Calculated properties

At the DFT-PBEsol level, ScAlN2 (space group R-3m) shows a second-order elastic constant C33 of 510.7 GPa, a second-order elastic constant C44 of 143.9 GPa, a νH of 0.220, a polycrystalline longitudinal elastic wave velocity vl of 10.25 km s⁻¹, an isotropic aggregate VS of 6.137 km s⁻¹ and a ΘD (elastic) of 946.0 K. According to DFT-PBEsol, defect chalcopyrite CdGa2Te4 has a second-order elastic constant C44 of 25.33 GPa, a frequency of the highest optical mode at Γ in the computed cell of 215.1 cm-1, a νH of 0.260, a polycrystalline longitudinal elastic wave velocity vl of 3.059 km s⁻¹, an isotropic aggregate VS of 1.742 km s⁻¹ and a ΘD (elastic) of 182.7 K. At the DFT (LDA) level, wurtzite CdSe shows a calculated Eg^dir of 0.324 eV. Experimentally, it has a band gap of 1.7 eV (hexagonal). At the DFT (r2SCAN) level, BaLi (space group Pm-3m) shows an electrical resistivity at 300 K of 35.2 μΩ·cm. According to DFT-PBE, Cd2ZnSe3 (space group I-4m2) (remark: without LO-TO splitting) has a maximum zone-center phonon frequency (no LO-TO splitting) of 199 cm-1. At the PET-OMat-S (machine-learned potential) level, rock-salt CdS (space group Fm-3m) shows an E − EWZ of 136.7 meV/atom. According to DFT-PBEsol, SrAl2Ge2 (space group P-3m1) (remark: doubtful) has a direction-averaged Drude plasma frequency of 1.748 eV, a Drude ħω_p (ab-plane component) of 1.999 eV, a c-axis Drude plasma frequency of 1.080 eV and a ρλ figure of merit for c-axis transport of 173.3 10⁻¹⁶ Ω m². At the PET-OMat-S (machine-learned potential) level, KO3Br (space group R3m) ((0001)-plane biaxial strain: +3.6%) (remark: doubtful: it relaxed to a cell whose proportions differ from the given one's by over 8%) shows a mean atomic volume of 19.6 A^3/atom. Experimentally, unstrained KO3Br (R3m) has a volume of 16.95 Å³/atom (diffraction).